- orthorhombic SiP in Cmc21, on the r2SCAN+rVV10 structure: an optimally tuned hybrid calculated smallest direct gap 2.10 eV; vs experiment: band gap = 1.71 eV
- NaVSi2O6 pyroxene: revPBE elastic stiffness coefficient c33 245 GPa, elastic stiffness coefficient c44 59.6 GPa, elastic stiffness coefficient c66 83.2 GPa
- spinel MnFe2O4: HSE06+D3 (remark: D3 may have made this false) spin contribution to the Mn magnetic moment 3.93 μ_B, spin contribution to the Fe magnetic moment 4.02 μ_B; vs experiment: ordered moment = 4.6 μB (spinel, for Mn, 4.2 K, tetrahedral A site, neutron diffraction), ordered moment = 4.6 μB (spinel, for Fe, 4.2 K, octahedral B site, neutron diffraction)
- BaGa2Si2O8 in #15: revPBE high-frequency dielectric constant ε∞ 2.81
- 413 MAX phase AlTi4N3: RPBE G_iso 145 GPa, orientation-averaged Young's modulus 345 GPa, ν_iso 0.193, elastic stiffness coefficient c11 387 GPa, elastic stiffness coefficient c12 94.1 GPa, elastic stiffness coefficient c13 95.0 GPa; vs experiment: shear modulus = 127 GPa (polycrystal, 295 K, ultrasonic pulse-echo), Young's modulus = 310 GPa (polycrystal, 295 K, ultrasonic pulse-echo), Poisson's ratio = 0.22
- BaNd2CuO5 in #127: revPBE+D3 a-axis lattice constant 6.711 Å, c lattice constant 5.841 Å; vs experiment: a = 6.695, c = 5.819 Å (diffraction)
- cubic Laves phase PrPt2: LAK a-axis lattice constant 7.904 Å; vs experiment: a = 7.709 Å
- cattierite (CoS2): r2SCAN net spin moment 0.33 μ_B/atom; vs experiment: saturation moment per atom = 0.283 μB (pyrite)
- B2 MgAg in #221: HSEsol incompressibility 70 GPa; vs experiment: bulk modulus = 68.6 GPa (beta', single crystal, 77 K, from single-crystal elastic constants)
- Ba2BiInS5 in #36: HSEsol a-axis lattice constant 4.132 Å, lattice parameter b 18.226 Å, c lattice constant 12.705 Å; vs experiment: a = 4.253, b = 18.252, c = 12.685 Å (293 K, diffraction, on the paper's own axes)
- Mg3(BO3)2 in #58: B3LYP calculated smallest direct gap 7.85 eV
- wurtzite AlN: r2SCANh incompressibility 215 GPa; vs experiment: bulk modulus = 201 GPa
- alpha-SnSe in Pnma: BLYP (remark: it relaxed far from the starting structure) high-frequency dielectric constant ε∞ 8.53; vs experiment: electronic permittivity = 18 (single crystal, along b, 295 K, far-infrared reflectance)
- tremolite Ca2Mg5Si8O22(OH)2: r2SCAN+rVV10 a-axis lattice constant 9.783 Å, lattice parameter b 17.980 Å, c lattice constant 5.265 Å, unit cell parameter beta 104.88 degrees
- cubic SrF2 in #225: revPBE transverse optical phonon frequency at the Γ point 176 cm⁻¹; vs experiment: zone-centre TO phonon = 217 cm⁻¹ (fluorite, F1u mode, infrared)
- Sc2Al in #194: LAK spin contribution to the Sc magnetic moment 0.27 μ_B
- Magnéli phase V4O7: PBEsol atomic volume 9.8 Å^3/atom; vs experiment: volume = 9.82 Å³/atom (diffraction)
- B33 HfPt in #63: rVV10 atomic volume 19.4 Å^3/atom; vs experiment: HfPt (Pm-3m): volume = 16.85 Å³/atom (diffraction)
- rocksalt EuS: BLYP incompressibility 45 GPa; vs experiment: bulk modulus = 61 GPa (cubic)
- antiferroelectric KCN: HSE06 atomic volume 23.1 Å^3/atom
- wolframite-type MnMoO4: revPBE formation enthalpy -1.72 eV per atom; vs experiment: MnMoO4 (C2/m): formation enthalpy = -284.8 kcal/mol, or -2.058 eV/atom (298 K, solution calorimetry)
- BiCu3O2(SeO3)2Cl francisite: BLYP (remark: of the electrons alone, at long wavelengths) index of refraction (n) 2.55, birefringence δ 0.568
- kagome Fe3Sn2 in #166: r2SCAN spin contribution to the Fe magnetic moment 2.67 μ_B; vs experiment: ordered moment = 2.02 μB (rhombohedral, for Fe, 4.2 K)
- CaMn2O4 marokite: SCAN (remark: in its own antiferromagnetic order) net spin moment 0.00 μ_B/atom